Calculated properties

monoclinic SnGe5Se12 (space group C2), under uniaxial strain of -1% in the [100] direction / r2SCAN / volume 31.1 Å³/atom
tetragonal Ga2Pd2U (space group I4/mmm) / PBEsol / volume 17.5 Å³/atom
tetragonal Zn2Pd5Cd (space group P4_2/mmc) / PBEsol / volume 14.7 Å³/atom
ReO3-type WO3 / HSE06 / volume 13.6 Å³/atom [measured: WO3 (P21/c): volume = 13.24 Å³/atom (diffraction)]
orthorhombic CBr4N2S3 (space group Pna2_1), at 2 GPa / HSE06+D3(BJ) / volume 20.8 Å³/atom
orthorhombic ordered PbGe0.75Sn0.25 (space group Cmm2) / r2SCAN / volume 33.5 Å³/atom
orthorhombic ScBiCu2Se4 (space group Amm2) / WC / volume 24.7 Å³/atom
tetragonal Al5CoTi2 (space group P4/mmm) / PET-OMat-S (machine-learned potential) / volume 14.9 Å³/atom
orthorhombic TiNAt (space group Pmmn) / rev-vdW-DF2 / volume 21.9 Å³/atom
LaAg2Ga2 (space group I4/mmm) / r2SCAN / volume 21.0 Å³/atom
tetragonal AgSbS2 (space group P4mm) / PBEsol+D3(BJ) / volume 20.2 Å³/atom [measured: AgSbS2 (C2/c): volume = 23.17 Å³/atom (diffraction)]
C6Al2Cl10N2S4 (space group P-1), +1% uniaxial strain along [001] / r2SCAN+D3(BJ) / volume 21.9 Å³/atom [measured: unstrained C6Al2Cl10N2S4 (P-1): volume = 22.63 Å³/atom (293 K, diffraction)]
orthorhombic RbGeCl3 (space group Pmn2_1) / PBEsol / volume 28.2 Å³/atom [measured: RbGeCl3 (P21/m): volume = 30.86 Å³/atom (diffraction)]
orthorhombic HfAg2Se3 (space group Cmc2_1) / PBEsol / volume 25.0 Å³/atom
cubic Cu3Pt (space group Pm-3m), ε_biax = -1% in the (110) plane / HSE06 / volume 12.7 Å³/atom
orthorhombic C4H6I2N2Zn (space group Cmcm), at 8 GPa / r2SCAN+D3(BJ) / volume 12.2 Å³/atom [measured: C4H6I2N2Zn (Cmcm) at ambient pressure: volume = 17.37 Å³/atom (220 K, diffraction)]
monoclinic Cu7Ag (space group P2/m) / PET-OMat-S (machine-learned potential) / volume 12.6 Å³/atom
tetragonal InZrSc2 (space group P4/mmm) / PET-OMat-S (machine-learned potential) / volume 23.2 Å³/atom
orthorhombic ordered Hf2Te0.5S0.5 (space group Pmma) / r2SCAN / volume 21.5 Å³/atom
monoclinic ordered Ta0.5Nb0.5Pd3 (space group P2_1/m), at 4 GPa / r2SCAN / volume 15.0 Å³/atom
hexagonal GaCr3C2 (space group P6_3/mmc) / r2SCAN / volume 10.8 Å³/atom
trigonal Mg2Pb4Se5Te (space group P-3m1) / PBEsol / volume 26.6 Å³/atom
orthorhombic Co4Zr6Si3Ge3 (space group Amm2) / r2SCAN / volume 15.9 Å³/atom
triclinic ZnMg4SSe4 (space group P1) / PBEsol / volume 24.6 Å³/atom